DFT results

Li3SrGaTe4 (space group P-43m), neutral tellurium monovacancy, 36-atom supercell by PBEsol (remark: doubtful) => calculated widest gap near the Fermi level 0.703 eV
NaLiTaNbO6 (space group R3) by LDA (remark: doubtful: the cell and its end members may not have kept one structure) => energy of mixing from NaLiNb2O6 and NaLiTa2O6 in the R3 structure 1.516 meV/atom
InN (space group F-43m), (110) surface, 16.1 Å film by PBE => electron affinity 4.89 eV [experiment: InN (P63mc): electron affinity 5.8 eV (approximate value)]
NiCo2SiGe (space group P-6m2), (11-20) slab, 7.6 Å thick layer by PBE => work function 4.76 eV
Fe (space group Fm-3m) by PBEsol (remark: doubtful) => Poisson's ratio (Hill average) 0.251, longitudinal speed of sound in a polycrystal 7.803 km/s, transverse speed of sound in a polycrystal 4.500 km/s, elastic Debye temperature 693.8 K [experiment: Fe (Im-3m): longitudinal speed of sound 5900 m/s (typical value); Fe (cubic): transverse speed of sound 3.23 km/s (0 K); Fe (α, Im-3m): Poisson's ratio 0.28 (293 K), Debye temperature 467 K (bulk)]
CsCl-type YCu by SevenNet-l3i5 (machine-learned potential) => longitudinal speed of sound in a polycrystal 4.102 km/s, transverse speed of sound in a polycrystal 1.995 km/s, elastic Debye temperature 241.7 K [experiment: YCu (Pnma): Debye temperature 260 K (calorimetric, calorimetry 2-80 K)]
alpha-GeTe, tellurium-site sulfur, site fraction 1/16 by r2SCAN => calculated widest gap near the Fermi level 0.314 eV, calculated gap between filled and empty levels 0.314 eV [experiment: undoped GeTe (R3m): optical gap 0.5 eV]
PdNi5Al6 (space group C2/m), (001) slab, 12.3 Å thick layer by PBEsol => work function 4.79 eV
HfSi2N4 (space group Cc), nitrogen-site oxygen (site 1 of 4), 4.17% O-doped by PBE => lattice constant a 6.281 Å, lattice constant b 9.713 Å, lattice constant c 5.699 Å, mean distance from the doped site to its 2 nearest neighbours 1.750 Å, change in volume per atom 0.314 %
Sn2CGe (space group P3m1), (11-20) slab, 7.9 Å thick layer by PBEsol => electron affinity 4.17 eV
BeCl2 (space group P-3m1), two-dimensional (2D) nanosheet, 3-layer by rSCAN => ionization potential 8.03 eV
Pb3SSeTe (space group P3m1), (11-20) slab, 10.9 Å thick layer by HSE06@PBE => electron affinity 3.82 eV
TiPtSe2Te2 (space group Pm), sheet, 2 layers by LDA (remark: doubtful) => work function 5.20 eV
MgZnO2 (space group Pmc2_1), (010) slab, 5.6 Å thick layer by revPBE+D3(BJ) => electron affinity 3.15 eV
Pt4SeS7 (space group P3m1) by PET-OMat-S+D3(BJ) (machine-learned potential) => shear modulus (Hill average) 46.15 GPa, Young's modulus (Hill average) 111.2 GPa, elastic constant C11 206.5 GPa, elastic constant C12 56.09 GPa, elastic constant C13 31.10 GPa, elastic constant C33 51.11 GPa
Mg3Zn2CdTe6 (space group P31m) by PET-OMat-S (machine-learned potential) => bulk modulus 36 GPa